First-principles data

When ZnCdHg$_{2}$S$_{3}$Se (Pm) is calculated with DFT (PBEsol), the energy of formation is -0.43 eV per atom.
When K$_{2}$BaCd$_{2}$Te$_{4}$ (C2/m) is calculated with DFT (PBEsol), the energy of formation is -0.94 eV per atom.
We ran DFT-LDA on ScNiAlN (P4/nmm) (remark: doubtful: it includes the strain energy of another functional's geometry) and found that its energy of formation is -1.20 eV per atom.
When ZnIn$_{2}$Se$_{2}$S$_{2}$ (Cmm2) is calculated with vdW-DF, the energy of formation is -0.73 eV per atom.
When TaWMo$_{2}$ (Imm2) is calculated with TM (remark: doubtful: it includes the strain energy of another functional's geometry), the energy of formation is -0.12 eV per atom.
When RhPd$_{2}$Cu$_{5}$ (I4/mmm) is calculated with DFT (PBEsol), the energy of formation is -0.01 eV per atom.
When CrNi$_{2}$ (I4/mmm) is calculated with DFT (r2SCAN), the energy of formation is 0.14 eV per atom.
When Sb$_{4}$Se$_{4}$TeS (C2/m) is calculated with PET-MAD-S 1.6+D3(BJ) (machine-learned potential), the energy of formation is -0.24 eV per atom.
When Nb4Mn4Ru4AlGa3 (P-43m) is calculated with MACE-MPA-0 (machine-learned potential), the energy of formation is -0.34 eV per atom.
We ran r2SCAN+D3(BJ) on Si$_{2}$Sb$_{2}$Te$_{3}$S$_{3}$ (P1) and found that its energy of formation is -0.30 eV per atom.
We ran r2SCAN+SOC on RhAl$_{6}$Ge$_{2}$ (P-62m) and found that its energy of formation is -0.25 eV per atom.
We ran SevenNet-0 (machine-learned potential) on AuCuSi (F-43m) and found that its energy of formation is -0.06 eV per atom.
We ran DFT-LDA on MoNi$_{5}$ (F-43m) (remark: doubtful: it includes the strain energy of another functional's geometry) and found that its energy of formation is -0.02 eV per atom.
When CaPb3Ge2O8 (C2) is calculated with DFT (r2SCAN), the energy of formation is -1.83 eV per atom.
We ran SevenNet-0 (machine-learned potential) on Cs$_{2}$PdS$_{2}$ (Immm) and found that its energy of formation is -0.84 eV per atom.
We ran hybrid DFT (HSE06) on GeSi5 (P2/c) and found that its energy of formation is 0.01 eV per atom.
We ran PET-OMAD-S (machine-learned potential) on SrMgAu$_{5}$ (I-4m2) and found that its energy of formation is -0.53 eV per atom.
When Hf4Zr2VSb2 (Amm2) is calculated with DFT-LDA (remark: doubtful: it includes the strain energy of another functional's geometry), the energy of formation is -0.38 eV per atom.
When Mg6RhAg (I4/mmm) is calculated with optB86b-vdW (remark: doubtful: it includes the strain energy of another functional's geometry), the energy of formation is -0.20 eV per atom.
When CoNi$_{3}$ (Imm2) is calculated with DFT (r2SCAN), the energy of formation is 0.02 eV per atom.
When TiW$_{5}$PtAl (Pmm2) is calculated with MACE-MPA-0 (machine-learned potential), the energy of formation is -0.16 eV per atom.
When LuYO$_{4}$ (Cm) is calculated with r2SCAN+D3(BJ)-ATM, the energy of formation is -3.26 eV per atom.
We ran hybrid DFT (HSE06) on TiVO$_{4}$ (P2$_{1}$/m) and found that its energy of formation is -2.90 eV per atom.
We ran rev-vdW-DF2 on an isolated sheet of SnGeS$_{2}$Se$_{2}$ (Cm) (layer number N = 1) and found that its energy of formation is -0.22 eV per atom.
We ran DFT (PBEsol) on Pb$_{6}$S$_{5}$Te (P2/m) and found that its energy of formation is -0.51 eV per atom.
When In$_{3}$AlP$_{2}$Sb$_{2}$ (Amm2) is calculated with WC (remark: doubtful: it includes the strain energy of another functional's geometry), the energy of formation is -0.13 eV per atom.
When BiAlO3 (Pnma) is calculated with DFT (PBEsol), the energy of formation is -2.20 eV per atom.
We ran r2SCAN+rVV10 on Hf$_{2}$TaCo$_{4}$Ge$_{2}$Si$_{2}$ (Imm2) (remark: doubtful: it includes the strain energy of another functional's geometry) and found that its energy of formation is -0.62 eV per atom.
We ran DFT (PBEsol) on Pb$_{2}$Cd$_{2}$Sn$_{4}$TeS$_{7}$ (Cm) and found that its energy of formation is -0.44 eV per atom.
When ScPtAu (I4mm) is calculated with MS-PBEl (remark: doubtful: it includes the strain energy of another functional's geometry), the energy of formation is -0.94 eV per atom.
When ZnBi2O4 (C2/m) is calculated with DFT (r2SCAN), the energy of formation is -1.32 eV per atom.
In the lab, RhO2 (P42/mnm) shows a formation enthalpy of -244.9 kJ/mol (powder, 298.15 K, solid-state EMF cell). When pyrite-type rhodium(IV) oxide is calculated with TM (remark: doubtful: it includes the strain energy of another functional's geometry), the energy of formation is -0.83 eV per atom.